First-principles data

Li4WO5 (Cc); r²SCAN+U; density 5.54 g/cm³; energy above competing phases 16 meV/atom
TlReO4 (I4_1/a); r2SCAN meta-GGA; volume 18.2 Å³/atom; vs observed: TlReO4 (P21/c): volume = 18.22 Å³/atom (diffraction)
KSeS (I-42d); r²SCAN+rVV10; calculated band gap 1.49 eV
Cr2Ir2C (R-3m); r2SCAN meta-GGA; net magnetic moment 0.00 μB/atom
ordered Ba0.5Sr0.5Cu (R3m); r2SCAN meta-GGA; resistivity at 300 K of a square wire 8 nm wide in r2SCAN 44.6 μΩ cm
HfBiH (P4/nmm); rev-vdW-DF2; volume 18.4 Å³/atom
Na2Th2P3F (R3m); r2SCAN meta-GGA; static dielectric constant 25.9
AcTc4Si2 (Cmmm); r2SCAN meta-GGA; density 8.96 g/cm³; energy above competing phases -68 meV/atom; cohesive energy 5.90 eV/atom; states at Fermi level 0.73 per eV per atom
Li3NbOCl5 (P2/m); r²SCAN+rVV10; calculated least direct gap 1.14 eV
KMgSb (P4/nmm); r²SCAN+rVV10; volume 31.4 Å³/atom; vs observed: volume = 31.65 Å³/atom (diffraction)
Rb2AlH5 (P4/mmm); r2SCAN meta-GGA; volume 17.4 Å³/atom
CuBe (P2_13); linear response in PBEsol; electron-phonon coupling λ 0.65
NiP4 (P2_1/c); r2SCAN meta-GGA; density 4.02 g/cm³; cohesive energy 3.86 eV/atom; states at Fermi level 0.457 per eV per atom
Ba2AgTeO6 (I4/m); r2SCAN meta-GGA; density 6.82 g/cm³; cohesive energy 4.51 eV/atom
CaZnNI (Pnma); r2SCAN meta-GGA; formation energy -0.98 eV/atom
RuOsAl2 (Fm-3m); r2SCAN meta-GGA; volume 13.4 Å³/atom
AgO (P2/m); r2SCAN meta-GGA; formation energy -0.14 eV/atom; vs observed: AgO (P21/c): formation enthalpy = -12 kJ/mol (at 298 K)
BaBC3N3(CN) (C2/m); r2SCAN meta-GGA; net magnetic moment 0.00 μB/atom
Mg6HgCd2 (P-62m); DFT (PBEsol); resistivity at 300 K of a square wire 8 nm wide 20.1 μΩ cm
Sr3Sn2N2 (P21/m); r2SCAN meta-GGA; density 4.99 g/cm³; energy above competing phases 22 meV/atom; cohesive energy 3.78 eV/atom; states at Fermi level 0.19 per eV per atom
LiSbS2 (P41212); HSE06 hybrid DFT; calculated least direct gap 1.03 eV
MgSnTe2 (P3m1); r²SCAN+rVV10; formation energy -0.59 eV/atom
Hf3Ge2 (P4/mbm), element: Ge; a learned potential, harmonic, on a structure that the potential relaxed and DFT didn't; lowest optical phonon at Γ (negative if imaginary) by a learned potential 96 cm⁻¹; highest phonon at Γ without the LO shift by a learned potential 243 cm⁻¹; lowest phonon among the waves that double the cell (negative if imaginary) by a learned potential 54 cm⁻¹; most imaginary phonon (negative, or 0 if there is none) by a learned potential 0 cm⁻¹; top of the phonon spectrum by a learned potential 246 cm⁻¹; mean phonon frequency by a learned potential 150 cm⁻¹
YNi2Bi2 (P-3m1); r2SCAN meta-GGA; density 9.44 g/cm³; energy above competing phases 204 meV/atom; cohesive energy 3.84 eV/atom; states at Fermi level 0.55 per eV per atom